Calculated properties

BaZnGe (Cmcm) was studied in GGA-PBEsol, where its calculated band gap equals 0.00 eV.
In experiments on CaO (Fm-3m), the static permittivity is 12 (NaCl type). Within DFT-LDA, rock-salt CaO (Fm-3m) is found to have an ε_s of 14.9.
NiPd2In3 (P-3m1) (on the lattice of Pd2PtIn3) was studied in HSE, where its lowest ω_opt(Γ) (< 0 if imaginary) equals 37.78 cm⁻¹.
Ba4Sn3O10 (I4/mmm) was studied in DD-r2SCANH+SOC, where its calculated smallest valence-to-conduction band gap at the same k-point equals 4.452 eV.
Sc2TaAsO8 (Cmmm) was studied in GGA-PBEsol, where its hole conductivity effective mass (directional harmonic mean) equals 2.113 m_0, its Voigt–Reuss–Hill shear modulus equals 100.9 GPa, its Young's modulus (Voigt–Reuss–Hill average) equals 259.1 GPa, its Poisson's ratio ν_H in the Hill approximation equals 0.284 and its longitudinal wave speed c_L in a polycrystal equals 7.541 km/s.
Within HSE, L12-ordered Au3Cu (-4.5% uniaxial strain along [111], other dimensions held) (remark: doubtful) is found to have an electronic DOS in a window of about ±0.2 eV centered on the Fermi energy of 0.233 states/eV per atom and an average electron speed at the Fermi level of 10.80 10⁵ m/s.
As measured, BaTiS3 (hexagonal room-temperature phase, P63cm) has a band gap of 0.3 eV (300 K, scanning tunnelling spectroscopy). barium titanium sulfide (P4mm) was studied in HSE, where its calculated smallest valence-to-conduction band gap at the same k-point equals 1.249 eV.
Al4As3Sb (P-4m2) was studied in DFT-LDA, where its hole conductivity effective mass (directional harmonic mean) equals 0.206 m_0.
Within GGA-PBEsol, Na2LaScSeS3 (Pm) (+2% biaxial strain in the (010) plane, other dimensions held) is found to have an ε_s of 20.4.
CuSiAsS (R3m) was studied in HSE, where its ΔE_f equals -0.39 eV atom⁻¹.
Mg2ZrO4 (C2/m) was studied in SCAN, where its volume equals 12.8 Å³ per atom.
Ag2SiS3 (Cc) (-1% uniaxial strain along [010]) was studied in r2SCAN+D3(BJ)-ATM, where its calculated smallest valence-to-conduction band gap at the same k-point equals 1.867 eV.
Within SevenNet-0 (machine-learned potential), Pd2B (C2/m) (remark: doubtful: it relaxed to a cell whose proportions differ from the given one's by over 8%) is found to have a lowest ω_opt(Γ) (< 0 if imaginary) of 15.65 cm⁻¹.
K2BaTa2O7 (I4/mmm) was studied in TPSSh, where its calculated band gap equals 3.01 eV.
Mg3CdIn2Bi2 (Fmmm) was studied in HSE, where its volume equals 25.4 Å³ per atom.
La3CuGe3 (Imm2) was studied in GGA-PBEsol (remark: without LO-TO splitting), where its highest phonon wavenumber at q = 0 (without LO–TO splitting) equals 246 cm⁻¹.
Ti2Ir3Ga (P4/mmm) was studied in MACE-MPA-0 (machine-learned potential) (remark: without LO-TO splitting), where its highest phonon wavenumber at q = 0 (without LO–TO splitting) equals 269 cm⁻¹.
HfZrSn2S8 (Cm) was studied in DFT-LDA (remark: doubtful), where its hole conductivity effective mass (directional harmonic mean) equals 0.895 m_0.
Ca2La2Al3GaSi4 (Cm) was studied in r2SCAN+SOC, where its calculated band gap equals 0.00 eV.
Within GGA-PBEsol, ScRhZn4 (F-43m) (+2.4% uniaxial strain along [001], other dimensions held) is found to have an E_strain of 6.052 meV per atom and a σ_uniaxial (tensile > 0) of 5.564 GPa.
Within HSE, Cs2KRbAu2P2 (Pm) (at 2 GPa) (remark: without LO-TO splitting) is found to have a highest phonon wavenumber at q = 0 (without LO–TO splitting) of 321 cm⁻¹.
Within r²SCAN, VAl (P21/m) (on the lattice of NbAl) is found to have a mean nearest-neighbour distance of 2.631 angstrom and an avg. NN distance at the V site (12 neighbors) of 2.875 angstrom.
Within r²SCAN, Ti6Sn2O (Fm-3m) is found to have a ΔE_f of -0.87 eV atom⁻¹.
ScAgZnAl (F-43m) (+3% biaxial strain in the (001) plane, other dimensions held) was studied in GGA-PBEsol, where its average electron speed at the Fermi level equals 7.583 10⁵ m/s, its E_strain equals 17.93 meV per atom and its average in-plane stress (σ_xx + σ_yy)/2 (tensile > 0) equals 5.403 GPa.
Within GGA-PBEsol, AlBP2 (Pmn21) (+1.5% uniaxial strain along [100]) is found to have a calculated band gap of 0.50 eV.
zinc tin phosphide (P-4m2) (-2% biaxial strain in the (001) plane) was studied in GGA-PBEsol, where its volume equals 21.8 Å³ per atom.
Within HSE, Pb2CdSnTe4 (P4mm) (remark: without LO-TO splitting) is found to have a highest phonon wavenumber at q = 0 (without LO–TO splitting) of 123 cm⁻¹.
Within optB86b-vdW, Ba2FeO3 (Immm) is found to have a net magnetization of 0.43 μB per atom.
Within AM05, Cu2ZnBr4 (P-42m) is found to have a volume of 25.2 Å³ per atom.
Within DSH, ordered Mg0.5Zn0.5S (R3m) (on the lattice of MgZnSe2) is found to have a calculated smallest valence-to-conduction band gap at the same k-point of 3.650 eV.
Within HSE, B4AsP3 (Cm) (remark: doubtful: it includes the strain energy of another functional's geometry) is found to have a BP–BAs mixing energy (P63mc endmembers as reference) of 13.69 meV per atom.
Within LDA+SOC, Fe5Ni (P4/mmm) (+3% uniaxial strain along [001]) (remark: not the ground state) is found to have an electronic DOS in a window of about ±0.2 eV centered on the Fermi energy of 0.977 states/eV per atom, a largest local spin magnetic moment μ_spin of 2.353 μ_B and a maximum absolute m_orb over all atomic sites of 0.060 μ_B.